{"compound": "benitoite-type BaSi4O9", "method": "DFT (LDA)", "calculated widest gap near the Fermi level [eV]": 4.286, "calculated gap between filled and empty levels [eV]": 4.286}
{"compound": "Lu2Te3", "space_group": "Fddd, no. 70", "system": "neutral vacant Lu site (site 1 of 2), 40-atom simulation cell", "method": "DFT-HSE06", "calculated widest gap near the Fermi level [eV]": 1.239, "calculated gap between filled and empty levels [eV]": 0.000}
{"compound": "MgCd5Te6", "space_group": "P2, no. 3", "method": "DFT (LDA)", "calculated widest gap near the Fermi level [eV]": 0.796, "calculated gap between filled and empty levels [eV]": 0.796}
{"compound": "KCuHfS3", "space_group": "Cmcm", "system": "Sb substituting for Hf, 1 in 6", "method": "EV93", "calculated widest gap near the Fermi level [eV]": 1.128, "calculated gap between filled and empty levels [eV]": 0.000, "expt.": "KCuHfS3 (Cmcm): optical gap 1.7 eV (roughly, at an unstated temperature, by diffuse reflectance, on a powder)"}
{"compound": "ZnO", "space_group": "R3m", "method": "MS1", "calculated widest gap near the Fermi level [eV]": 0.953, "calculated gap between filled and empty levels [eV]": 0.953, "expt.": "ZnO (phase not stated): band gap 3.35 eV (bulk literature value)"}
{"compound": "ordered AlP0.5As0.5", "space_group": "Pca2_1, no. 29", "system": "As-site Si, site fraction 1/8", "method": "DFT-HSE06", "calculated widest gap near the Fermi level [eV]": 0.980, "calculated gap between filled and empty levels [eV]": 0.000}
{"compound": "WMoS3Se", "system": "V substituting for W in a sheet, 1 in 6", "method": "N12", "calculated widest gap near the Fermi level [eV]": 1.625, "calculated gap between filled and empty levels [eV]": 0.000}
{"compound": "InGaZnO4", "space_group": "R3m, no. 160", "system": "In-site W, site fraction 1/4", "method": "M06-SX", "calculated widest gap near the Fermi level [eV]": 2.899, "calculated gap between filled and empty levels [eV]": 0.180, "net spin moment of the cell [μB]": 2.999, "largest spin moment on one atom [μB]": 2.331, "expt.": "undoped InGaZnO4 (R-3m): band gap 3.27 eV (powder, optical gap)"}
{"compound": "Cu2GaAlS4", "space_group": "I-42m", "system": "Cl substituting for S, 1 in 16", "method": "DFT-HSE06", "remark": "doubtful", "calculated widest gap near the Fermi level [eV]": 1.013, "net spin moment of the cell [μB]": 0.500, "largest spin moment on one atom [μB]": 0.179}
{"compound": "SiSn", "space_group": "Pmm2", "system": "neutral O interstitial, 24-atom cell", "method": "DFT-HSE06", "calculated widest gap near the Fermi level [eV]": 0.422, "calculated gap between filled and empty levels [eV]": 0.422}
{"compound": "B2CS", "space_group": "I-42d, no. 122", "system": "B-site In, site fraction 1/32", "method": "PBE0", "calculated widest gap near the Fermi level [eV]": 2.713, "calculated gap between filled and empty levels [eV]": 2.713}
{"compound": "Ga5AlN5P", "space_group": "Cm, no. 8", "system": "neutral P on the N site (site 5 of 5), 36-atom simulation cell", "method": "r²SCANh", "calculated widest gap near the Fermi level [eV]": 0.911, "calculated gap between filled and empty levels [eV]": 0.911}
{"compound": "ZnS", "space_group": "P3m1, no. 156", "system": "Zn-site Ge (site 1 of 8), site fraction 1/24", "method": "HISS", "calculated widest gap near the Fermi level [eV]": 2.633, "calculated gap between filled and empty levels [eV]": 2.633, "expt.": "undoped ZnS (β, F-43m): band gap 3.6 eV (0 K)"}
{"compound": "NaMgSb", "space_group": "P4/nmm, no. 129", "system": "Mg-site Ca, site fraction 1/16", "method": "DFT-r2SCAN", "calculated widest gap near the Fermi level [eV]": 1.487, "calculated gap between filled and empty levels [eV]": 1.487}
{"compound": "Mg3Cd3Zn2O8", "space_group": "Amm2, no. 38", "system": "neutral Zn on the Mg site (site 3 of 3), 32-atom simulation cell", "method": "DFT-r2SCAN", "calculated widest gap near the Fermi level [eV]": 1.000, "calculated gap between filled and empty levels [eV]": 1.000}
{"compound": "KAuCdS2", "space_group": "P2/c, no. 13", "system": "S-site Se, site fraction 1/12", "method": "LDA (VWN)", "calculated widest gap near the Fermi level [eV]": 1.763, "calculated gap between filled and empty levels [eV]": 1.763}
{"compound": "InTaOBr4", "space_group": "P1, no. 1", "system": "neutral H interstitial defect, 28-atom simulation cell", "method": "rVV10", "remark": "doubtful: it relaxed to a cell whose proportions differ from the given one's by over 8%", "calculated widest gap near the Fermi level [eV]": 0.947, "calculated gap between filled and empty levels [eV]": 0.000}
{"compound": "zinc-blende BeSe", "space_group": "F-43m", "method": "DD-r²SCANH", "calculated widest gap near the Fermi level [eV]": 4.075, "calculated gap between filled and empty levels [eV]": 4.075, "expt.": "band gap 4.3 eV (adamantine, 300 K)"}
{"compound": "HfV2O7", "space_group": "Pa-3, no. 205", "system": "Hf-site Lu, site fraction 1/4", "method": "DD-RSH-CAM", "remark": "doubtful: the run may have ended in a false, metastable or unconverged electronic or spin state", "calculated widest gap near the Fermi level [eV]": 4.742, "calculated gap between filled and empty levels [eV]": 0.000}
{"compound": "InGa5Al2As8", "space_group": "R3m", "system": "Pb substituting for Al (site 1 of 2), 1 in 6", "method": "DFT-HSE06", "remark": "doubtful", "calculated widest gap near the Fermi level [eV]": 0.397, "net spin moment of the cell [μB]": 1}
{"compound": "pyrochlore La2Sn2O7", "system": "Sn-site Nb, site fraction 1/8", "method": "DFT-HSE06", "calculated widest gap near the Fermi level [eV]": 3.183, "calculated gap between filled and empty levels [eV]": 1.213, "net spin moment of the cell [μB]": 1, "largest spin moment on one atom [μB]": 0.577, "expt.": "undoped La2Sn2O7 (pyrochlore, Fd-3m): band gap 4.5 eV"}
{"compound": "InAlPSb", "space_group": "Cm, no. 8", "system": "neutral vacant P site (site 2 of 4), 32-atom simulation cell", "method": "r²SCAN0", "remark": "doubtful: a hybrid seldom loses a moment, so this one has probably kept a false state from its start", "calculated widest gap near the Fermi level [eV]": 0.298, "calculated gap between filled and empty levels [eV]": 0.000, "net spin moment of the cell [μB]": 0.000, "largest spin moment on one atom [μB]": 0.000}
{"compound": "InGaAl3Sb5", "space_group": "P1", "system": "As substituting for Sb (next to 2 Al and 2 In), 1 in 15", "method": "GW (G₀W₀@r²SCAN)", "calculated widest gap near the Fermi level [eV]": 1.339, "calculated gap between filled and empty levels [eV]": 1.339}
{"compound": "CrGa2AlO6", "space_group": "R3, no. 146", "system": "neutral vacant Ga site (site 2 of 2), 40-atom simulation cell", "method": "DFT-HSE06", "calculated widest gap near the Fermi level [eV]": 2.157, "calculated gap between filled and empty levels [eV]": 0.751, "net spin moment of the cell [μB]": 9, "largest spin moment on one atom [μB]": 2.777}
{"compound": "Mg3Cd2Zn3Se8", "space_group": "Pm, no. 6", "system": "Se-site Sb (site 7 of 8), site fraction 1/16", "method": "DFT-HSE06", "remark": "doubtful", "calculated widest gap near the Fermi level [eV]": 0.615, "net spin moment of the cell [μB]": 1, "largest spin moment on one atom [μB]": 0.457}
{"compound": "Ag2HgSiSe2Te2", "space_group": "C2", "system": "neutral Cu interstitial, 32-atom cell", "method": "DFT-HSE06", "calculated widest gap near the Fermi level [eV]": 0.722, "calculated gap between filled and empty levels [eV]": 0.000}
{"compound": "CdZn6S7", "space_group": "R3m, no. 160", "method": "r²SCANh", "calculated widest gap near the Fermi level [eV]": 2.777, "calculated gap between filled and empty levels [eV]": 2.777}
{"compound": "KHS", "space_group": "Pmc2_1, no. 26", "system": "S-site Se (site 2 of 2), site fraction 1/8", "method": "evGW0@r²SCAN", "calculated widest gap near the Fermi level [eV]": 5.967, "calculated gap between filled and empty levels [eV]": 5.967}
{"compound": "HInO2", "space_group": "P2_13, no. 198", "system": "In-site Pb, site fraction 1/8", "method": "HISS", "remark": "doubtful", "calculated widest gap near the Fermi level [eV]": 1.840, "expt.": "HInO2 (Pmn21): optical gap 3.7 eV (at an unstated temperature, by diffuse reflectance, on a powder)"}
{"compound": "In5AlP6", "space_group": "Pmm2, no. 25", "system": "neutral Al on the P site (site 3 of 4), 24-atom simulation cell", "method": "r²SCAN+D4", "remark": "doubtful: the moment doesn't fit the electron count, so bands are partly filled on this k-mesh", "calculated widest gap near the Fermi level [eV]": 0.248, "calculated gap between filled and empty levels [eV]": 0.000}
{"compound": "Ca3Al2P4", "space_group": "C2/c, no. 15", "system": "P-site As (6-fold site), site fraction 1/16", "method": "DFT-HSE06", "calculated widest gap near the Fermi level [eV]": 1.916, "calculated gap between filled and empty levels [eV]": 1.916}
{"compound": "Rb4MnBr6", "space_group": "R-3c, no. 167", "system": "neutral vacant Rb site (8-fold site), 44-atom simulation cell", "method": "HSE06+SOC", "calculated widest gap near the Fermi level [eV]": 4.176, "calculated gap between filled and empty levels [eV]": 0.084, "net spin moment of the cell [μB]": 19.02, "largest spin moment on one atom [μB]": 4.564, "largest orbital moment on one atom, in size [μB]": 0.013}